Formula	Symmetry	Case	observed	Theory	Remark	Result
CoPdGeSi3	#160	-	-	rVV10	doubtful: it includes the strain energy of another functional's geometry	formation enthalpy -0.16 eV per atom
BeMnS2	#122	at 3 GPa	-	DFT (r2SCAN)	-	photon energy at which the absorption coefficient reaches 10 μm⁻¹ 2.974 eV; reflectance (589 nm) 20.88 %; refractive index n (λ = 589 nm) 2.683; extinction coefficient k at 589 nm 0.000; refractive index n (λ = 193 nm) 2.422; extinction coefficient k at 193 nm 1.360
Pd6AuLi	P4/mmm	-	-	DFT (r2SCAN)	-	bulk modulus B0 154 GPa
RuAl2	#139	+1% uniaxial deformation along [110]	-	WC	-	V/N 13.9 Å3/atom
SiBi4Te7	#164	-	-	hybrid DFT (HSE06)	-	calculated minimum direct band gap 0.920 eV
2H-molybdenum ditelluride	#194	+1.5% equibiaxial strain in (11-20), other strain components zero	-	rVV10	-	hole eff. mass (directional harmonic avg.) 1.428 m0; strain energy 3.349 meV atom⁻¹; average in-plane stress (σxx + σyy)/2 (tensile > 0) 1.283 GPa
Ag3Al5	Cm	+1% biaxial strain in the (001) plane	-	PET-MAD-S 1.6 (machine-learned potential)	-	strain energy 1.298 meV atom⁻¹; average in-plane stress (σxx + σyy)/2 (tensile > 0) 1.283 GPa
MgScAg2	#123	-	-	DFT (PBEsol)	-	formation enthalpy -0.28 eV per atom
Sc6WO12	#148	-1% uniaxial deformation along [1-100]	unstrained Sc6WO12 (R-3): volume = 11.64 Å³/atom (diffraction)	DFT (r2SCAN)	-	V/N 11.4 Å3/atom
MnGeF4	#166	-	-	PBEsol+SOC	-	magnetic moment per atom 0.83 μ_B/atom
hexagonal soda ash	-	-1.5% (0001) biaxial strain	unstrained Na2CO3 (C2/m): volume = 11.56 Å³/atom (295 K, diffraction)	hybrid DFT (HSE06)	-	V/N 12.2 Å3/atom
Cs2CeBr6	#164	-	-	hybrid DFT (HSE06)	-	ρ 4.087 g/cm^3; average nearest-neighbor distance 3.025 Å; a-axis lattice constant 7.950 Å; c lattice constant 6.572 Å; first-shell ⟨d⟩ at the Br site 2.764 Å
Li12As2BiP	#44	-	-	DFT (r2SCAN)	-	a-axis lattice constant 4.417 Å; lattice parameter b 15.78 Å; c lattice constant 7.666 Å; ρ 2.941 g/cm^3; average nearest-neighbor distance 2.550 Å; shortest Bi–X distance (X in the first shell) 2.650 Å
CdZn5S5Se	#156	-	-	DFT (r2SCAN)	-	single-crystal elastic constant C33 143.6 GPa; single-crystal elastic constant C44 24.73 GPa; ν_VRH 0.317; aggregate compressional wave velocity VP 5.007 km s⁻¹; isotropic aggregate VS 2.592 km s⁻¹; ΘD (elastic) 313.6 K
La3MnSb5	#193	constrained to the La3TiSb5 lattice	-	DFT (PBEsol)	-	average nearest-neighbor distance 2.981 Å; Mn-site bond length averaged over the 8 nearest neighbours 2.865 Å
Ba2Zn2PSbO	Cm	-	-	SevenNet-0+D3(BJ) (machine-learned potential)	doubtful: it relaxed to a cell whose proportions differ from the given one's by over 8%	bulk modulus B0 42 GPa
Sb4Se3	R-3m	-	-	PET-OMAD-S (machine-learned potential)	-	V/N 27.3 Å3/atom
antifluorite dipotassium oxide	-	-	-	hybrid DFT (HSE06)	-	calculated minimum direct band gap 3.585 eV; Voigt–Reuss–Hill shear modulus 14.18 GPa; isotropic Young's modulus in the Voigt–Reuss–Hill (VRH) scheme 36.92 GPa; single-crystal elastic constant C11 67.80 GPa; single-crystal elastic constant C12 12.76 GPa; single-crystal elastic constant C44 8.78 GPa
LiNbFeSn	#216	+1% equibiaxial strain in (001), other strain components zero	-	PET-OMat-S (machine-learned potential)	-	strain energy 2.912 meV atom⁻¹; average in-plane stress (σxx + σyy)/2 (tensile > 0) 3.100 GPa
ZrMnZn3Hg	#160	+2.4% strain along the [0001] axis, no transverse cell relaxation	-	DFT (r2SCAN)	-	N(E) within ~0.2 eV of EF 0.663 states/eV per atom; spin polarization near the Fermi level -27.79 %; largest local spin magnetic moment μ_spin 3.888 μB
VPd5	Cmmm	-1.6% biaxial strain in the (100) plane	-	DFT (r2SCAN)	-	longest V bond length in the first coordination shell 2.759 Å; strain along the (100) plane normal 2.105 %
Ni8Zn	#139	+2% uniaxial deformation along [110]	-	DFT (LDA)	-	magnetic moment per atom 0.38 μ_B/atom
Hf2NbSe2Te4	#156	+3% (0001) biaxial strain	-	rev-vdW-DF2	-	V/N 28.0 Å3/atom
Ti10TaNb	C2/m	-	-	r²SCAN+rVV10	-	N(E) within ~0.4 eV of EF 1.442 states/eV per atom